- CuMoO₃ (C2/c, #15): r2SCAN+U largest atomic moment 0.99 μB, magnetisation 0.22 T, size of the spin polarisation at Fermi level 100 %
- AuGaHfO₃ (P2₁/c, #14): r2SCAN+rVV10 energy of formation -2.5 eV per atom
- MgSc₃GeN₅ (Pm, #6): r2SCAN volume 12 Å³ per atom
- BaC₂ (R-3m, #166): r2SCAN electronic permittivity by r2SCAN 4.32
- TiNbVIn (F-43m, #216): r2SCAN density 7.22 g/cm³, energy above competing phases 18 meV/atom, cohesive energy 4.70 eV/atom, states at Fermi level 0.35 per eV per atom
- LaThC (P-3m1, #164): r2SCAN+rVV10 theoretical band gap 0.0 eV
- BaMo₂O₇ (Pbcm, #57): r2SCAN density 4.06 g/cm³, energy above competing phases 52 meV/atom, cohesive energy 5.75 eV/atom
- NiIn₂O₅ (P2₁/c, #14): r2SCAN+U magnetisation 0.00 T
- TaFe4Si (P63mc): r2SCAN energy of formation -0.3 eV per atom
- Ag₂NbO₃ (P31m, #157): r2SCAN volume 15 Å³ per atom
- Cs4SnGe6Si2 (Cm): r2SCANh theoretical least direct gap 2.49 eV, theoretical band gap with spin-orbit coupling 2.37 eV, density 3.87 g/cm³, energy above competing phases 42 meV/atom
- Ti₂TaMn₃Ge₃ (Amm2, #38): PBEsol (remark: the magnetic order is undecided) largest atomic moment 0.47 μB, magnetisation 0.01 T, size of the spin polarisation at Fermi level 1 %, lead of parallel spins over the best other order 0.0 meV per magnetic atom
- LuMgTiH₇ (P-1, #2): r2SCAN+rVV10 energy of formation -0.5 eV per atom
- Sc₅MgSi (Pbcm, #57): r2SCAN energy of formation -0.2 eV per atom
- rutile MgF2 (P42/mnm): r2SCAN+U volume 11 Å³ per atom [experimental value: volume 10.87 Å³/atom (diffraction)]
- Pd₃Sc₂S₆ (C2/m, #12): HSE06 with spin-orbit coupling excess of the least direct gap over the band gap by HSE06 with spin-orbit coupling 0.15 eV, narrowing of HSE06's band gap by spin-orbit coupling -0.01 eV
- Ca₂Gd₂O₅ (Pbam, #55): r2SCAN largest atomic moment 6.84 μB, magnetisation 0.00 T, lead of parallel spins over the best other order -3 meV per magnetic atom
- Na₂BeSiO₄ (I-4, #82): r2SCAN energy of formation -2.7 eV per atom
- CuFeSe2 (I-42d), (111) surface: r2SCAN (remark: may be polar) surface energy 0.5 J/m²
- Ca₂ScAsS₂ (I4/mmm, #139): r2SCAN+rVV10 energy of formation -2.1 eV per atom
- ScIn₃O₃ (C2/m, #12): r2SCAN theoretical band gap 0.0 eV
- PbAu₂O₅ (C2/c, #15): r2SCAN+rVV10 theoretical band gap 0.0 eV
- Eu₃Hf₃Sb₄ (C2/m, #12): r2SCAN energy of formation -0.9 eV per atom
- TlTiF₅ (Pnma, #62): G₀W₀@r2SCAN theoretical excess of the least direct gap over the band gap by G0W0, before the exciton 0.26 eV
- CuCoCr₃Te₆ (P312, #149): r2SCAN energy of formation -0.3 eV per atom
- Sc₃Co₃InGe₂ (P-62m, #189): r2SCAN density 6.33 g/cm³, energy above competing phases 84 meV/atom, cohesive energy 4.55 eV/atom, states at Fermi level 0.44 per eV per atom
- LaIrCl (P-3m1, #164): r2SCAN density 7.24 g/cm³, energy above competing phases 14 meV/atom, cohesive energy 5.80 eV/atom, states at Fermi level 0.23 per eV per atom
- Ti₂MoMn (Fm-3m, #225): PBEsol net moment 0.0 μB per atom
- Sm₂YCuO₅ (P-6m2, #187): r2SCAN (remark: 4f levels left out) theoretical least direct gap 2.69 eV
- FeCo (P4/mmm): OFR2 net moment 2.1 μB per atom [experimental value: FeCo (CuZn type, Pm-3m): saturation moment per atom 2.35 μB (0 K, ordered state)]
- InGaAs₂ (I-42d, #122): AFQMC on cohesion (with the RPA's size correction) cohesive energy by AFQMC 3.24 eV per atom, share of the cohesive energy that comes from correlation 50 %
- Mg₂HfSnO₆ (R3, #146): r2SCAN+U+rVV10 density 6.57 g/cm³